DFT results

[PBEsol+U] Fr2MnI2Cl4 (space group I4/mmm): largest spin moment on one atom = 3.779 μB
[MGGAC] Fr2MnI5Cl (space group I4mm): largest spin moment on one atom = 3.679 μB
[PBEsol] Ba3NiO4 (space group R-3c), -2.4% uniaxial strain along [11-20]: largest spin moment on one atom = 1.224 μB, energy relative to the unstrained cell = 3.855 meV/atom, uniaxial stress, positive in tension = -2.964 GPa
[LDA+U] PbMnF6 (space group R-3m): largest spin moment on one atom = 2.872 μB
[PBEsol+U] MgVO3 (space group Cmcm): largest spin moment on one atom = 1.039 μB
[HSE06] CrAuSe4 (space group P2/m): largest spin moment on one atom = 3.131 μB
[HSE06] BaCu3O4 (space group Cmmm) (remark: doubtful): largest spin moment on one atom = 0.647 μB
[HSE06] FrOsF6 (space group R-3): largest spin moment on one atom = 1.728 μB
[HSE06] CoInO4 (space group P2_1/c): largest spin moment on one atom = 0.750 μB
[AM05+U] BaCo2F6 (space group P-31m), +0.8% uniaxial strain along [11-20]: largest spin moment on one atom = 2.802 μB
[HSE06] CsTbS2 (space group P63/mmc): largest spin moment on one atom = 5.900 μB
[PBEsol] CoFeSb (space group P4/nmm) (remark: doubtful: two programs disagree under PBEsol): largest spin moment on one atom = 1.982 μB
[PBEsol+SOC] RbFeS2 (space group C2/c): largest spin moment on one atom = 2.988 μB, largest orbital moment on one atom, in size = 0.036 μB [experimental value: ordered moment = 1.83 μB (for Fe, moment slightly tilted from chain axis)]
[HSE06] marcasite CoS2: largest spin moment on one atom = 1.136 μB [experimental value: CoS2 (pyrite type, Pa-3): ordered moment = 0.882 μB (single crystal, for Co, 20 K, unpolarised neutron diffraction)]
[PBEsol+SOC] A15 Fe, +2.4% biaxial strain in the (001) plane (remark: doubtful: the result may owe much to the strain of another method's geometry): largest spin moment on one atom = 2.493 μB [experimental value: unstrained Fe (fcc, Fm-3m): ordered moment = 0.7 μB (for Fe, metastable fcc phase)]
[HSEsol] RuCoPbO6 (space group P312), at 8 GPa: largest spin moment on one atom = 1.726 μB
[HISS] CrF3 (space group R-3c): largest spin moment on one atom = 2.591 μB [experimental value: ordered moment = 3 μB (for Cr, 4.2 K)]
[r2SCAN] ilmenite-type NaMnCl3, -3% biaxial strain in the (11-20) plane: largest spin moment on one atom = 4.555 μB, energy relative to the unstrained cell = 6.628 meV/atom, mean in-plane stress, positive in tension = -1.564 GPa
[HSE06] PbSc2RuO6 (space group R3), -1% biaxial strain in the (0001) plane: largest spin moment on one atom = 1.323 μB, energy relative to the unstrained cell = 2.172 meV/atom, mean in-plane stress, positive in tension = -2.775 GPa
[HSE06] VInSbF6 (space group P3), +1% biaxial strain in the (0001) plane: largest spin moment on one atom = 2.695 μB
[HSE06] hexagonal Gd2O3, -2.4% biaxial strain in the (10-10) plane: largest spin moment on one atom = 6.921 μB, energy relative to the unstrained cell = 7.077 meV/atom, mean in-plane stress, positive in tension = -3.395 GPa
[r2SCAN] Mn4Pd4BiSb3 (space group P-43m): largest spin moment on one atom = 4.311 μB, Poisson's ratio (Hill average) = 0.370, longitudinal speed of sound in a polycrystal = 4.061 km/s, transverse speed of sound in a polycrystal = 1.844 km/s, elastic Debye temperature = 226.9 K
[r2SCAN] GeCu2O4 (space group C2/c), +2.4% uniaxial strain along [100]: largest spin moment on one atom = 0.689 μB, energy relative to the unstrained cell = 4.909 meV/atom, uniaxial stress, positive in tension = 6.099 GPa [experimental value: unstrained GeCu2O4 (I41/amd): ordered moment = 0.89 μB (for Cu, 2 K, neutron powder diffraction)]
[HSE12] MnV2S4 (space group P-1), on the lattice of MnCr2S4: largest spin moment on one atom = 4.296 μB